First-principles data

Q: What does PBE give for Ge2SiN4 (P21/m)?
A: The lattice parameter along the a axis is 7.969 Å, the length of lattice vector b is 3.057 Å, the lattice parameter c is 8.000 Å, the density ρ is 4.493 g/cm³, the mean nearest-neighbour distance is 1.795 Å and the ∠(a, c) of the conventional cell is 119.5 °.

Q: What does PBE give for PdNiAg2 (Pmmm) (non-spin-polarized)?
A: The lattice parameter along the a axis is 2.796 Å, the length of lattice vector b is 3.955 Å, the lattice parameter c is 5.580 Å, the density ρ is 10.25 g/cm³ and the mean nearest-neighbour distance is 2.740 Å.

Q: What does PBEsol give for Sr2BiTaO6 (Pmm2)?
A: The lattice parameter along the a axis is 3.964 Å, the length of lattice vector b is 7.806 Å, the lattice parameter c is 5.378 Å, the density ρ is 6.597 g/cm³, the mean nearest-neighbour distance is 2.084 Å and the distance from oxygen to the closest atom in its first coordination shell is 1.850 Å.

Task: estimate the PBEsol result for ordered GeSe0.5Te0.5 (R-3m).
Answer: lattice parameter along the a axis 4.060 Å, lattice parameter c 19.82 Å, density ρ 6.195 g/cm³ and mean nearest-neighbour distance 2.837 Å

Q: What does PBE give for LaTiO3 (P-3m1) (at 5 GPa)?
A: The lattice parameter along the a axis is 3.670 Å, the lattice parameter c is 11.05 Å, the density ρ is 6.051 g/cm³, the mean nearest-neighbour distance is 2.164 Å, the distance from titanium to the closest atom in its first coordination shell is 1.938 Å and the longest Ti bond length in the first coordination shell is 2.150 Å.

Q: What does PBE give for olivine-type Mg2SnS4?
A: The lattice parameter along the a axis is 13.10 Å, the length of lattice vector b is 7.594 Å, the lattice parameter c is 6.269 Å, the density ρ is 3.148 g/cm³, the mean nearest-neighbour distance is 2.456 Å and the distance from tin to the closest atom in its first coordination shell is 2.389 Å.
Measurements on Mg2SnS4 (Pnma) find a = 12.967, b = 7.511, c = 6.226 Å (single crystal, 296 K, single-crystal X-ray diffraction, on the paper's own axes) and a density of 3.237 g/cm³ (orthorhombic, single crystal, calculated from X-ray cell).

Q: What does PBE give for SnSiO4 (Cmmm) (+2% biaxial strain in the (010) plane)?
A: The lattice parameter along the a axis is 6.456 Å, the length of lattice vector b is 6.476 Å, the lattice parameter c is 3.037 Å, the density ρ is 5.514 g/cm³, the mean nearest-neighbour distance is 1.890 Å and the distance from silicon to the closest atom in its first coordination shell is 1.822 Å.

Task: estimate the PBEsol result for ordered Ge0.5Si0.5O2 (C2) (under 9 GPa pressure).
Answer: lattice parameter along the a axis 4.381 Å, length of lattice vector b 8.605 Å, lattice parameter c 7.811 Å, density ρ 3.715 g/cm³, mean nearest-neighbour distance 1.638 Å and distance from silicon to the closest atom in its first coordination shell 1.597 Å

Q: What does PBEsol give for InGaN2 (Cm) (-3% uniaxial strain along [001])?
A: The lattice parameter along the a axis is 5.867 Å, the length of lattice vector b is 10.15 Å, the lattice parameter c is 5.267 Å, the density ρ is 6.749 g/cm³, the mean nearest-neighbour distance is 1.986 Å and the distance from nitrogen to the closest atom in its first coordination shell is 1.920 Å.

Task: estimate the PBEsol result for ordered Al0.5Ga0.5As (P-4m2) (+0.8% equibiaxial strain in (001)).
Answer: lattice parameter along the a axis 4.047 Å, lattice parameter c 16.84 Å, density ρ 4.451 g/cm³, mean nearest-neighbour distance 2.462 Å, distance from gallium to the closest atom in its first coordination shell 2.460 Å and longest Ga bond length in the first coordination shell 2.464 Å

Task: estimate the PBEsol result for hcp Mg (P63/mmc) (+1.5% uniaxial strain along [11-20]).
Answer: lattice parameter along the a axis 3.158 Å, lattice parameter c 5.130 Å, density ρ 1.796 g/cm³, mean nearest-neighbour distance 3.152 Å, distance from magnesium to the closest atom in its first coordination shell 3.152 Å and longest Mg bond length in the first coordination shell 3.228 Å
In the lab, unstrained Mg (hex, P63/mmc) shows a = 3.21 Å and a density of 1.74 g/cm³.

Task: estimate the PBE result for Ru3PtPdNi (Pmm2) (-1% equibiaxial strain in (001)).
Answer: lattice parameter along the a axis 2.665 Å, length of lattice vector b 3.819 Å, lattice parameter c 8.108 Å, density ρ 13.35 g/cm³, mean nearest-neighbour distance 2.581 Å and distance from palladium to the closest atom in its first coordination shell 2.632 Å

Q: What does r²SCAN+D3(BJ) give for orthorhombic SiSe2 (+1% equibiaxial strain in (100))?
A: The lattice parameter along the a axis is 5.907 Å, the length of lattice vector b is 9.768 Å, the lattice parameter c is 5.897 Å, the density ρ is 3.631 g/cm³, the mean nearest-neighbour distance is 2.284 Å and the distance from silicon to the closest atom in its first coordination shell is 2.284 Å.
As measured, SiSe2 (Ibam) has a = 5.998, b = 9.669, c = 5.851 Å (diffraction, on the paper's own axes). As measured, unstrained SiSe2 (Ibam) has a density of 3.65 g/cm³.

Q: What does PBE give for SrNi2In3 (P6/mmm)?
A: The lattice parameter along the a axis is 10.04 Å and the lattice parameter c is 4.367 Å.

Q: What does r2SCAN give for HfTi6N7 (I4/mmm) (-1% equibiaxial strain in (001))?
A: The lattice parameter along the a axis is 3.004 Å, the lattice parameter c is 30.18 Å, the density ρ is 6.874 g/cm³, the mean nearest-neighbour distance is 2.107 Å, the distance from hafnium to the closest atom in its first coordination shell is 2.124 Å and the longest Hf bond length in the first coordination shell is 2.219 Å.

Task: estimate the PBEsol result for ordered In0.75Ga0.25N (P3m1) (-1% equibiaxial strain in (0001)).
Answer: lattice parameter along the a axis 3.413 Å, lattice parameter c 22.64 Å, density ρ 6.837 g/cm³, mean nearest-neighbour distance 2.064 Å, distance from gallium to the closest atom in its first coordination shell 1.925 Å and longest Ga bond length in the first coordination shell 2.051 Å